Computed values

## Ba3Fe2O5Te (space group P4/mmm, #123), neutral oxygen monovacancy (V_O) (site 1 of 2), 33-atom cell, chemical potentials of the pure elements
r²SCAN+rVV10 results
remark: not the ground state; doubtful: it includes the strain energy of another functional's geometry
formation energy: 3.4 eV

## CaSn2Te3 (space group P-3m1, #164), (11-20)-oriented surface, thickness t = 8.9 Å
SOGGA results
calculated bandgap energy: 1.1 eV

## CdCoOS, (100) slab, approximately 11 Å thick, indexed in the ordered unit cell, with Zn on the outermost Cd sites
DFT (PBEsol) results
remark: doubtful: the cells may differ in a second way, such as a distortion that only some of them made, so their differences needn't come from the stated change
calculated bandgap energy: 0.0 eV

## SnGe4 (space group I4_1/a, #88)
rMS-RPBEl results
remark: doubtful: it includes the strain energy of another functional's geometry
heat of formation: 0.0 eV/atom

## Ta2VO6 (space group P-31m, #162)
r2SCAN meta-GGA results
V/N: 12 Å3/atom
experiment: Ta2VO6 (P42/mnm): volume 11.05 Å³/atom (diffraction)

## Mg4La2IrCu (space group Amm2, #38)
N12 results
average DOS within approximately ±0.4 eV of the Fermi level: 0.639 states/eV per atom

## LaZnAl (space group C2/m), neutral C interstitial, 24-atom cell, from the pure elements
HSE06 hybrid DFT results
remark: doubtful: it includes the strain energy of another functional's geometry
formation energy: 1.2 eV

## MgPd2Cu (space group P4/mmm, #123), platinum substitutional on palladium (Pt_Pd), 1 out of 16
r2SCAN meta-GGA results
average DOS within approximately ±0.4 eV of the Fermi level: 0.245 states/eV per atom

## MoFePtNi (space group I-4m2), (100) surface, 7.2 Å film
PBEsol+DMFT results
long-time d-shell moment in the paramagnet (maximum over sites): 2.597 μB
largest instantaneous d-shell magnetic moment: 2.804 μB

## Hg4SeSTe2 (space group C2, #5)
DFT-LDA results
Hg2SeTe–Hg2STe mixing energy (I-42d endmembers as reference): 0.341 meV atom⁻¹

## BiSb3P4S4 (space group P1, #1)
r²SCAN+D3(BJ) results
heat of formation: -0.1 eV/atom

## LaYMg4Cd2 (space group P4/mmm)
HSE12 results
average DOS within approximately ±0.4 eV of the Fermi level: 0.351 states/eV per atom
Hill shear modulus: 28.24 GPa
Young's modulus E in the Hill approximation: 69.96 GPa
single-crystal elastic constant C11: 89.61 GPa
single-crystal elastic constant C12: 14.27 GPa
single-crystal elastic constant C13: 32.09 GPa

## FePt4 (space group R-3m, #166), (10-11)-oriented surface, thickness t = 7.1 Å
r2SCAN meta-GGA results
calculated bandgap energy: 0.0 eV

## SrAg2Zn2 (space group P4/nmm, #129)
optB88-vdW results
average DOS within approximately ±0.2 eV of the Fermi level: 0.490 states/eV per atom

## Zr4CuN2 (space group P2_1/m, #11), hafnium substitutional on zirconium (Hf_Zr) (16-fold site), 1 out of 16
HSE06 hybrid DFT results
average DOS within approximately ±0.4 eV of the Fermi level: 0.331 states/eV per atom

## Ni2AuAl5 (space group P2, #3)
r2SCAN meta-GGA results
V/N: 14 Å3/atom